Crystal	Case	Functional	Magnetic moment [μB/atom]	observed
L10 CoPt	uniaxially strained by +2.4% along [110]	BEEF-vdW	1.16	unstrained CoPt (P4/mmm): net moment 1.2 μB/atom